Calculated properties

rVV10 predicts that TcNBr (P-6m2) has a volume per atom of 14.9 Å3/atom.
SevenNet-l3i5+D3(BJ) (machine-learned potential) gives BiSb3Te6 (R3m) (uniaxial strain ε = -0.5% along [1-100]) a volume per atom of 31.9 Å3/atom.
PBE+D3 gives MgZnO2 (P4/mmm) a volume per atom of 9.8 Å3/atom.
DFT (PBEsol) predicts that MnFe2Ni9 (P4/mmm) has a volume per atom of 10.7 Å3/atom.
DFT-LDA predicts that Al5P2As2Sb (I-4m2) has a volume per atom of 22.6 Å3/atom.
GFN1-xTB (tight binding) gives WMo2ReS8 (Pmm2) (uniaxial strain ε = +1.5% along [001]) (remark: doubtful: it relaxed to a cell whose proportions differ from the given one's by over 8%) a volume per atom of 17.6 Å3/atom.
DFT (PBEsol) predicts that YFe2Si2 (I4/mmm) (biaxial ε∥ = -1%, (001) plane) has a volume per atom of 14.4 Å3/atom.
DFT (PBE) gives BaSrTiSnO6 (P4/nmm) (remark: doubtful: the cells may differ in a second way, such as a distortion that only some of them made, so their differences needn't come from the stated change) a volume per atom of 13.5 Å3/atom.
DFT (PBE) gives Ti2V6C5 (R-3m) a volume per atom of 10.9 Å3/atom.
PET-OMAD-S (machine-learned potential) gives fluorite-type platinum dialuminide (Fm-3m) (biaxial ε∥ = -1%, (001) plane) a volume per atom of 16.9 Å3/atom. Experiment gives unstrained PtAl2 (Fm-3m) a volume of 17.20 Å³/atom (diffraction).
SevenNet-0 (machine-learned potential) predicts that Ba2LaTaO6 (P4/mmm) has a volume per atom of 16.9 Å3/atom.
MACE-MPA-0 (machine-learned potential) predicts that LaPbAlNbO6 (P42/mmc) has a volume per atom of 12.5 Å3/atom.
GFN1-xTB (tight binding) predicts that B2NP (P-6m2) (at a pressure of 1 GPa) (remark: doubtful: it relaxed to a cell whose proportions differ from the given one's by over 8%) has a volume per atom of 12.5 Å3/atom.
PET-MAD-S 1.6 (machine-learned potential) predicts that Ti5Al2C3 (R-3m) (uniaxial strain ε = -1% along [0001]) has a volume per atom of 13.1 Å3/atom.
DFT (PBEsol) predicts that Hf3Zr2N5 (R-3m) (biaxial ε∥ = -1.5%, (0001) plane) has a volume per atom of 11.3 Å3/atom.
PBE+D3(BJ) gives SnSeTe (P3m1) a volume per atom of 27.1 Å3/atom.
DFT (PBEsol) predicts that MoCo2 (Fd-3m) (remark: doubtful) has a volume per atom of 11.6 Å3/atom.
PBE+rVV10L predicts that HfMo2N3 (P-3m1) has a volume per atom of 10.6 Å3/atom.
EAM (force field) gives FeCoPtNi (Pmmm) (uniaxial strain ε = +1% along [010]) a volume per atom of 11.7 Å3/atom.
vdW-DF-C09 predicts that Cr3Fe3Sn2 (P-6m2) has a volume per atom of 13.8 Å3/atom.
DFT (PBE) predicts that InBAsSb (Pmm2) has a volume per atom of 23.2 Å3/atom.
GFN1-xTB (tight binding) predicts that WMoS2Se2 (Pm) has a volume per atom of 18.2 Å3/atom.
GFN1-xTB (tight binding) gives 3R-tungsten(IV) sulfide (R3m) (biaxial ε∥ = -2.4%, (0001) plane) a volume per atom of 16.3 Å3/atom. In experiments on unstrained WS2 (R3m), the volume is 17.74 Å³/atom (diffraction).
r2SCAN meta-GGA predicts that Ge3Sb4 (Fd-3m) has a volume per atom of 28.5 Å3/atom.
optB88-vdW predicts that iridium(IV) oxide (IrO2) (P42/mnm) (uniaxial strain ε = -4.5% along [001]) has a volume per atom of 10.8 Å3/atom. Measurements on unstrained IrO2 (P42/mnm) find a volume of 10.68 Å³/atom (diffraction).
PET-OMat-S (machine-learned potential) predicts that TiNb5 (P2/m) has a volume per atom of 18.1 Å3/atom.
DFT (PBEsol) predicts that zhangpeishanite (BaFCl) has a volume per atom of 22.8 Å3/atom. Experimentally, BaFCl (P4/nmm) has a volume of 23.56 Å³/atom (diffraction).
SevenNet-0 (machine-learned potential) gives K2TaVS6 (P4/mmm) a volume per atom of 21.8 Å3/atom.
r2SCAN meta-GGA gives MgCdSSe (P3m1) a volume per atom of 25.7 Å3/atom.
DFT (PBEsol) gives CaZnBiF (P-6m2) (at a pressure of 6 GPa) a volume per atom of 26.7 Å3/atom.
EAM (force field) predicts that W7Mo (P-4m2) (uniaxial strain ε = +1.5% along [110]) has a volume per atom of 16.7 Å3/atom.
DFT (PBEsol) gives Ir3Al (Pm-3m) a volume per atom of 13.9 Å3/atom.